First-principles data

- Pt3Se4Te2 (No. 156), atomically thin sheet, 2 layers: rev-vdW-DF2 computed band gap 0.00 eV
- BaClBr (P4/nmm), (100) surface, 7.4 Å film: DFT (PBEsol) electron affinity 2.71 eV
- WMoSi2 (No. 164), (10-10) facet, 5.4 Å film: DFT (PBEsol) density of states within about 0.2 eV of the Fermi level 0.849 states/eV per atom
- Ba2CaZr3O9 (Amm2): DFT (PBE) density 5.428 g/cm³, mean distance to the nearest neighbour 2.199 Å, lattice constant a 4.194 Å, lattice constant b 5.944 Å, mean distance from Zr to its 6 nearest neighbours 2.110 Å
- KLaTi2O6 (Amm2): B3LYP computed widest gap near the Fermi level 3.873 eV, computed gap between filled and empty levels 3.873 eV
- corundum-type indium oxide, Ga_In, 1 in 12: HSE06@PBE computed widest gap near the Fermi level 2.442 eV, computed gap between filled and empty levels 2.442 eV; vs measured: undoped In2O3 (rhombohedral (corundum-type), from the matched diffraction card and hexagonal indexing, R-3c): optical gap 3.08 eV (powder, UV-visible absorption)
- CdZnO2 (No. 156), N_O (next to 3 Cd and 1 Zn), under -2.4% of biaxial strain in the (0001) plane (on the ordered crystal's own axes), 5.56% N: DFT (PBE) (remark: doubtful) net spin moment of the cell 1.074 μB, largest spin moment on one atom 0.644 μB
- 2H-AuAlO2 (No. 194): DFT (PBE) formation energy -1.83 eV/atom
- GaAlSb2 (No. 6), In_Ga (site 2 of 3), 1 in 6: DFT (PBEsol) computed widest gap near the Fermi level 0.385 eV, computed gap between filled and empty levels 0.385 eV
- GaAlPSb (No. 160): vdW-DF2 density of states within about 0.4 eV of the Fermi level 0.052 states/eV per atom
- MgNb2O5 (No. 63): DFT (PBEsol) formation energy -2.61 eV/atom
- Hf3SSe4Te (No. 156): DFT (PBE) density of states within about 0.4 eV of the Fermi level 0.138 states/eV per atom
- CoCu2 (No. 225): MACE-MPA-0 (machine-learned potential) (remark: without LO-TO splitting) highest zone-center phonon frequency 227 cm-1
- TiMoN2 (No. 174), Nb_Mo (site 1 of 3), 16.7% Nb: DFT-LDA density of states within about 0.4 eV of the Fermi level 0.194 states/eV per atom
- Sn5Ge11 (Pmm2), neutral Sn vacancy (site 1 of 3), 32-atom cell, Sn-rich: r2SCAN meta-GGA (remark: doubtful: it includes the strain energy of another functional's geometry) formation energy 2.76 eV
- TaMoSe4 (No. 187): DFT (PBE) density of states within about 0.4 eV of the Fermi level 0.365 states/eV per atom